DFT results

GLLB-SC gives In5Br4I [C2/m, monoclinic] a computed band gap of 2.29 eV. HSE06 predicts that InTaO4 [P21212] has a volume of 12.2 Å³ per atom. In the lab, InTaO4 (P2/c) shows a volume of 11.98 Å³/atom (diffraction). r²SCAN gives cubic perovskite LaFeO3 a lattice constant a of 3.892 Å, a density of 6.838 g/cm³ and a mean distance to the nearest neighbour of 2.107 Å. As measured, LaFeO3 (orthorhombic perovskite, Pbnm, Pnma) has a density of 6.705 g/cm³ (powder, XRD Rietveld refinement). PBEsol gives Rb3TeO3F3 [R3, rhombohedral] a lowest optical phonon at the zone centre (negative if imaginary) of 49.05 cm⁻¹, a mean electronic relative permittivity of 2.541, a long-wavelength refractive index (mean over directions) of 1.594 and a birefringence (extraordinary less ordinary index) of -0.015.